Simulation summary

| crystal | space group | case | functional | remark | result | measured |
|---|---|---|---|---|---|---|
| Pb2ZrTiO6 | R3m | - | GGA-PBE | - | volume 13.9 Å³ per atom | - |
| Nb2 S3 Se1 | P3m1 | - | GFN1-xTB (tight binding) | - | lowest optical phonon at the zone centre (negative if imaginary) -46.52 cm⁻¹ | - |
| C15 RbBi2 | - | ε_biax = -1% in the (001) plane | revPBE | doubtful: the k-mesh, or the interpolation on it, may be too coarse | density of states within about 0.2 eV of the Fermi level 0.662 states/eV per atom | - |
| TiSiO4 | R-3m | - | SevenNet-0+D3(BJ) (machine-learned potential) | - | shear modulus (Hill average) 28.42 GPa; Young's modulus (Hill average) 78.73 GPa; elastic constant C11 149.4 GPa; elastic constant C12 84.34 GPa; elastic constant C13 90.45 GPa; elastic constant C33 217.0 GPa | - |
| Gd1 Te2 Y1 | P-6m2 | ε_biax = +1.2% in the (11-20) plane | GGA-PBEsol | - | volume 29.2 Å³ per atom | - |
| K1 O2 Sb1 | R-3m | - | SevenNet-0 (machine-learned potential) | - | bulk modulus 54 GPa | - |
| La1 Y1 | P3m1 | - | MS2 | - | density of states within about 0.2 eV of the Fermi level 1.540 states/eV per atom | - |
| Mo1 Re1 S3 Se1 | - | freestanding sheet, +1% equibiaxial in-plane strain | GGA-PBE | - | mean distance to the nearest neighbour 2.419 Å; height between the outermost atoms 3.382 Å; shortest distance from Re to its first shell of neighbours 2.376 Å; longest distance from Re to its first shell of neighbours 2.520 Å | - |
| Al1 Ga1 In2 S6 | P-6m2 | - | GGA-PBEsol | - | density 4.170 g/cm³; mean distance to the nearest neighbour 2.429 Å; lattice constant a 3.949 Å; lattice constant c 15.29 Å; mean distance from the S site to its first shell of neighbours 2.466 Å | - |
| cubic perovskite CsCaBr3 | Pm-3m | - | r²SCAN | - | calculated smallest direct gap 5.443 eV | - |
| cubic GeS | Fm-3m | - | GGA-PBE | - | density 4.335 g/cm³; mean distance to the nearest neighbour 2.717 Å; lattice constant a 5.434 Å; mean distance from the S site to its 6 nearest neighbours 2.717 Å | GeS (amorphous): density = 3.31 g/cm³ |
| As1 Ga2 P1 | P3m1 | +4.5% [11-20]/[1-100] shear strain | PBEsol+D3 | without LO-TO splitting | top optical phonon 365 cm⁻¹ | - |
| TiAsCl | P3m1 | - | LDA | - | volume 19.5 Å³ per atom | - |
| Mo2 Nb1 Ta1 | Pmmm | +3% [010]/[001] shear strain | GGA-PBEsol | - | calculated band gap 0.00 eV | - |
| Nb1 Si2 Ta1 | Pmm2 | -3% [001] uniaxial strain | GGA-PBE | - | volume 15.9 Å³ per atom | - |
| Na2 Nb1 O6 Ta1 | R3 | ε_biax = +1% in the (0001) plane | r²SCAN | - | strain normal to the (0001) plane -0.757 % | - |
| rhombohedral LaAlO3 | - | ε_biax = +2% in the (0001) plane | LDA | - | volume 10.9 Å³ per atom | unstrained LaAlO3 (R-3c): volume = 10.85 Å³/atom (diffraction) |
| InGaSe2 | R3m | - | HSE06@PBE | - | calculated band gap 0.78 eV | - |
| C4 In4 Th1 | I4/m | - | HSE | - | calculated band gap 0.67 eV | - |
| ScYAlN3 | Imm2 | - | GGA-PBEsol | - | density 4.905 g/cm³; mean distance to the nearest neighbour 2.153 Å; lattice constant a 3.142 Å; lattice constant b 4.630 Å; lattice constant c 9.442 Å; mean distance from the Y site to its 6 nearest neighbours 2.325 Å | - |
| Br3 Cs1 Pb1 | I4/mcm | - | PET-MAD-S 1.6 (machine-learned potential) | - | energy of formation -1.62 eV per atom | - |
| Co2 O6 S1 | P42/mnm | - | r²SCAN | - | net moment 0.00 μB per atom | - |
| Mo1 W6 | R-3 | ε_biax = +3% in the (0001) plane | EAM (force field) | - | energy relative to the unstrained cell 47.08 meV/atom; mean in-plane stress, positive in tension 15.40 GPa | - |
| Cd1 Pb1 Se1 Te1 | R3m | - | mBJ | - | calculated band gap 0.66 eV | - |
| FeSn2 | I4/mcm | spins ferromagnetic | WC | - | density of states within about 0.4 eV of the Fermi level 0.618 states/eV per atom; spin polarisation near the Fermi level -32.05 %; largest spin moment on one atom 1.499 μB | FeSn2 (tetragonal, I4/mcm): ordered moment = 1.6 μB (for Fe, neutron diffraction) |
| RuCuAl4 | I422 | - | LDA | - | density of states within about 0.2 eV of the Fermi level 0.510 states/eV per atom | - |
| Co5 Rh1 W2 | Amm2 | ε_biax = +1% in the (100) plane | PET-OMat-S (machine-learned potential) | - | volume 12.2 Å³ per atom | - |
| HgZn2Sn3P6 | P-4m2 | -1% biaxial strain in the (110) plane | GGA-PBE | - | volume 24.0 Å³ per atom | - |
| H6 Na2 Pt1 | Fm-3m | ε_biax = +3% in the (001) plane | GGA-PBEsol | - | lowest optical phonon at the zone centre (negative if imaginary) 124.5 cm⁻¹; mean electronic relative permittivity 3.349; long-wavelength refractive index (mean over directions) 1.830; birefringence (extraordinary less ordinary index) 0.001 | - |
| Br1 Cu2 I1 | R3m | - | GGA-PBE | - | calculated band gap 0.59 eV | - |
| Al1 Co6 P4 | P-6m2 | - | GGA-PBEsol | - | energy of formation -0.68 eV per atom | - |
| Bi3 La1 O8 | Cm | ε_biax = +3% in the (100) plane | r²SCAN | - | volume 15.5 Å³ per atom | - |